AgCdInS3 (Cm), (010) surface
functional: r2SCAN+rVV10
ionization energy: 6.1 eV

orthorhombic Sr3As4(010) (Fdd2, no. 43)
functional: r2SCAN meta-GGA
ionization energy: 3.5 eV

Zn2In2O5 (R3m), (11-20) surface
functional: r2SCAN meta-GGA
ionization energy: 5.9 eV

tetragonal Hg4Te3S(110) (P-4m2, no. 115)
functional: r2SCAN+rVV10
ionization energy: 5.3 eV

SrZnMn(PO4)2 (P-1), (01-1) surface
functional: r2SCAN+U
ionization energy: 6.4 eV

tetragonal CoSb2O6(110) (P42/mnm, no. 136)
functional: r2SCAN meta-GGA
ionization energy: 6.0 eV

orthorhombic Hf3WN6(110) (Cmc21, no. 36)
functional: r2SCAN meta-GGA
ionization energy: 5.6 eV

orthorhombic BaSO4(210) (Pnma, no. 62)
functional: r2SCAN+rVV10
ionization energy: 7.2 eV

Y9U5O28 (P-1), (02-1) surface
functional: r2SCAN meta-GGA
ionization energy: 4.8 eV

orthorhombic Na2HgF6(101) (Pnnm, no. 58)
functional: r2SCAN meta-GGA
ionization energy: 8.7 eV

cubic ZnS(110)
functional: r2SCAN meta-GGA
ionization energy: 6.3 eV
observed: ionisation energy 7.5 eV ((110) face, photoemission)

zircon-type ScPO4(100)
functional: r2SCAN meta-GGA
ionization energy: 7.9 eV

triclinic Lu2ZrO5(120) (P-1, no. 2)
functional: r2SCAN meta-GGA
ionization energy: 6.1 eV

α-CF4(10-1)
functional: r2SCAN+rVV10
ionization energy: 10.8 eV

Pr2NiTiO6 (P21/c), (111) surface
functional: r2SCAN+U
remark: 4f levels left out
ionization energy: 6.0 eV

orthorhombic Cu2SiTe2Se(100) (Cmc21, no. 36)
functional: r2SCAN meta-GGA
ionization energy: 4.7 eV